{"compound": "ordered Ca2SiSe3.5S0.5", "space_group": "Pm", "method": "DFT (PBEsol)", "calculated VBM–CBM gap [eV]": 2.32}
{"compound": "ordered Ge0.2Si0.8", "space_group": "I-4m2", "method": "DFT (PBEsol)", "lowest zone-center optical phonon frequency (negative if imaginary) [cm⁻¹]": 81.63}
{"compound": "ZrCuGa", "space_group": "P-6m2", "method": "hybrid DFT (HSE06)", "DOS within ~0.4 eV of EF [states/eV per atom]": 0.316, "G_VRH [GPa]": 85.39, "E_VRH [GPa]": 209.1, "C11 [GPa]": 239.0, "C12 [GPa]": 81.40, "C13 [GPa]": 74.39}
{"compound": "Sb2Se2Te", "space_group": "R3m", "system": "-3% uniaxial strain along [0001], other dimensions held", "method": "PET-OMat-S+D3(BJ) (machine-learned potential)", "lowest zone-center optical phonon frequency (negative if imaginary) [cm⁻¹]": 54.63}
{"compound": "LiCa4B3N6", "space_group": "Im-3m", "expt.": "volume 12.86 Å³/atom (diffraction)", "method": "SCAN", "V/N [Å^3/atom]": 12.6}
{"compound": "ScFeB2O6", "space_group": "R-3", "method": "PET-OMat-S (machine-learned potential)", "remark": "not the ground state", "G_VRH [GPa]": 87.30, "E_VRH [GPa]": 223.0, "C11 [GPa]": 348.2, "C12 [GPa]": 123.7, "C13 [GPa]": 96.40, "C33 [GPa]": 219.0}
{"compound": "Y2ZnPt3", "space_group": "R-3m", "method": "DFT (PBEsol)", "formation energy from the elements [eV atom⁻¹]": -1.03}
{"compound": "Ti3Ir2NiSi3", "space_group": "P-62m", "method": "MACE-MPA-0 (machine-learned potential)", "V/N [Å^3/atom]": 14.0}
{"compound": "Ag3SnF7", "space_group": "Cm", "method": "hybrid DFT (HSE06)", "calculated minimum direct band gap [eV]": 2.822}
{"compound": "AcBr2I", "space_group": "Cmcm", "system": "+3% uniaxial strain along [010]", "method": "PBE0", "calculated VBM–CBM gap [eV]": 4.46}
{"compound": "Ta2PtPd", "space_group": "Cmmm", "system": "+1.5% biaxial strain in the (001) plane", "method": "BLYP", "remark": "doubtful", "E_strained − E_unstrained [meV per atom]": 9.024}
{"compound": "WZnAl2", "space_group": "I-4m2", "system": "+1% biaxial strain in the (001) plane", "method": "DFT (r2SCAN)", "remark": "without LO-TO splitting", "highest Γ-point phonon frequency [cm⁻¹]": 350}
{"compound": "ZnIn2GeN4", "space_group": "Pm", "method": "PET-MAD-S 1.6 (machine-learned potential)", "formation energy from the elements [eV atom⁻¹]": -0.14}
{"compound": "TaRe3S4Se4", "space_group": "P3m1", "method": "rVV10", "formation energy from the elements [eV atom⁻¹]": -0.36}
{"compound": "AgNaCdSiS4", "space_group": "I-4", "method": "mBJ", "orientationally averaged effective hole mass (harmonic average) [m_e]": 1.769}
{"compound": "ZrRuRhGa", "space_group": "F-43m", "method": "DFT (PBEsol)", "orientationally averaged unscreened plasma frequency [eV]": 1.677, "(ρλ)_avg over directions [10⁻¹⁶ Ω m²]": 86.43, "Poisson's ratio (Voigt–Reuss–Hill average)": 0.303, "longitudinal sound velocity vl (polycrystalline) [km/s]": 5.802, "polycrystalline transverse sound velocity [km/s]": 3.083, "elastic Debye temperature θD [K]": 414.9}
{"compound": "BaCaZnTe3", "space_group": "Cmcm", "method": "DFT (LDA)", "V/N [Å^3/atom]": 30.2}
{"compound": "Cu3AsS4", "space_group": "P-43m", "system": "-1% uniaxial strain along [110]", "method": "DFT (r2SCAN)", "lowest zone-center optical phonon frequency (negative if imaginary) [cm⁻¹]": 77.92}
{"compound": "MoNiGa", "space_group": "Imma", "method": "PET-OMat-S (machine-learned potential)", "G_VRH [GPa]": 103.3, "E_VRH [GPa]": 264.5, "Poisson's ratio (Voigt–Reuss–Hill average)": 0.280, "longitudinal sound velocity vl (polycrystalline) [km/s]": 6.008, "polycrystalline transverse sound velocity [km/s]": 3.322, "elastic Debye temperature θD [K]": 465.5}
{"compound": "In2CuO4", "space_group": "P4/ncc", "method": "SevenNet-0 (machine-learned potential)", "remark": "not the ground state; without LO-TO splitting", "highest Γ-point phonon frequency [cm⁻¹]": 534}
{"compound": "NiP", "space_group": "Cmcm", "system": "on the lattice of MoP", "method": "DFT (LDA)", "DOS within ~0.2 eV of EF [states/eV per atom]": 0.519, "mean carrier speed at the Fermi energy [10⁵ m/s]": 4.967}
{"compound": "Na2SnZrSeS3", "space_group": "Pm", "method": "AM05", "formation energy from the elements [eV atom⁻¹]": -1.11}
{"compound": "Sr2ZrSnO6", "space_group": "Pm", "method": "SevenNet-0 (machine-learned potential)", "remark": "without LO-TO splitting", "highest Γ-point phonon frequency [cm⁻¹]": 719}
{"compound": "Mo4Pt3Cu", "space_group": "Cmm2", "method": "EAM (force field)", "lowest zone-center optical phonon frequency (negative if imaginary) [cm⁻¹]": 34.48}